Computed values

When rhombohedral NaLiSn₂Br₆ in R3 is calculated with r2SCAN+D3(BJ)-ATM, the atomic volume is 31 Å^3/atom.
When Hf2Mo2CN3 in P4/mmm is calculated with r2SCAN-L, the atomic volume is 11 Å^3/atom.
When tetragonal SnGeO₄ in I4̄m2 (at 10 GPa) is calculated with PBEsol, the atomic volume is 12 Å^3/atom.
We ran rVV10 on rhombohedral SnMoS₄ in R3m and found that its atomic volume is 21 Å^3/atom.
We ran PET-OMat-S (machine-learned potential) on tetragonal InGa₂P₂As in I4̄m2 (at 3 GPa) and found that its atomic volume is 23 Å^3/atom.
When Ti4Nb4Se3S in I4mm is calculated with rVV10, the atomic volume is 19 Å^3/atom.
We ran HSE06 on ilmenite-type LiNbO₃ in R3̄ ((112̄0) plane strained biaxially by -1%) and found that its atomic volume is 11 Å^3/atom. In the lab, unstrained LiNbO3 (R-3) shows a volume of 11.26 Å³/atom (diffraction).
When orthorhombic La₂Zn₄AlGa₃ in C222 is calculated with PET-OMat-S (machine-learned potential), the atomic volume is 20 Å^3/atom.